Simulation summary

Al₆GaP₇ in No. 119 / DFT-PBEsol / incompressibility 87 GPa
YAsO₂F₂ in No. 115 / SevenNet-0 (machine-learned potential) (remark: without LO-TO splitting) / highest phonon wavenumber at q = 0 (without LO–TO splitting) 437 cm^-1
InHgSc₂ in No. 225 / DFT-HSE06 / lowest zone-centre optic mode frequency (negative when imaginary) 91.32 cm^-1
MoReS₃Te in No. 156, P = 1.5 GPa / r²SCAN+D3(BJ)-ATM / average DOS within approximately ±0.2 eV of the Fermi level 0.382 states/eV per atom
CoAlLi₂O₄ in No. 10 / DFT-PBEsol / incompressibility 152 GPa
In₂Ge₂S₇ in No. 227 / DFT-r2SCAN (remark: without LO-TO splitting) / highest phonon wavenumber at q = 0 (without LO–TO splitting) 390 cm^-1
Sc₂MnS₂Se₂ in No. 1 / TPSS / magnetic moment per atom 0.7 μB per atom
RhMnTe in No. 216 / optB88-vdW (remark: without LO-TO splitting) / highest phonon wavenumber at q = 0 (without LO–TO splitting) 189 cm^-1
PtRh₅ in No. 123 / DFT (LDA) (remark: doubtful: it includes the strain energy of another functional's geometry) / E_form 0.0 eV per atom
Bi₆Ga₅In in No. 156, P = 2 GPa / DFT-r2SCAN / cell volume per atom 32 Å^3/atom
quartz (silicon dioxide) in No. 154, P = 3 GPa / DFT-r2SCAN / modulus of rigidity (Hill average) 44.96 GPa / VRH-averaged elastic modulus E 105.5 GPa / elastic tensor component C11 95.65 GPa / elastic tensor component C12 27.44 GPa / elastic tensor component C13 26.74 GPa [observed: SiO2 (P3121) at ambient pressure: shear modulus 44.3 GPa (295 K, Voigt-Reuss-Hill average of measured elastic constants); SiO2 (alpha quartz, P3121) at ambient pressure: C11 86.05 GPa (single crystal), C12 6.99 GPa (single crystal); SiO2 (quartz, P3121) at ambient pressure: Young's modulus 76 GPa (single crystal, whisker, tensile along whisker axis); SiO2 (α-quartz, P3121) at ambient pressure: C13 12 GPa (single crystal, 293 K, ultrasonic)]
Sc₂AsTe in No. 166 / TM / average DOS within approximately ±0.2 eV of the Fermi level 0.444 states/eV per atom / Fermi velocity averaged over the Fermi surface 4.948 10⁵ m/s
B2 cobalt aluminide, (111) biaxial strain, ε∥ = +3%, ε⊥ = 0 / DFT (LDA) (remark: without LO-TO splitting) / highest phonon wavenumber at q = 0 (without LO–TO splitting) 345 cm^-1
WMgS₄ in No. 13, biaxial ε∥ = -4.5%, (100) plane / rSCAN / computed band gap 0.2 eV
Bi₃Zn₃MgCs in No. 25 / MACE-MPA-0 (machine-learned potential) / lowest zone-centre optic mode frequency (negative when imaginary) -27.80 cm^-1
BaGe₂Sn₃ in No. 191 / SevenNet-0 (machine-learned potential) / elastic tensor component C44 8.55 GPa / Poisson's ratio νH in the Hill approximation 0.402 / polycrystalline longitudinal sound velocity 2.910 km s⁻¹ / aggregate shear-wave velocity VS 1.178 km s⁻¹ / Debye characteristic temperature from elastic data 129.3 K